| compound | symmetry | case | experiment | method | remark | result |
|---|---|---|---|---|---|---|
| A15 Ti3Ir | Pm-3n | +1% uniaxial strain along [001] | unstrained Ti3Ir (Pm-3n): volume = 15.71 Å³/atom (diffraction) | LDA | - | atomic volume 14.8 Å³ per atom |
| monoclinic Pt2PdSbTe | P21/m | - | - | LDA | doubtful: it includes the strain energy of another functional's geometry | heat of formation -0.17 eV atom⁻¹ |
| tetragonal Sn3CGe2 | P-4m2 | uniaxial strain ∥ [001]: -0.75% | - | TASK | - | DOS within ~0.4 eV of EF 0.086 states/eV per atom |
| rhombohedral GeBi2Te4 | R-3m | uniaxial strain ∥ [11-20]: -3.6% | unstrained GeBi2Te4 (R-3m): band gap = 0.18 eV | B1WC | - | calculated minimum direct energy gap 1.147 eV |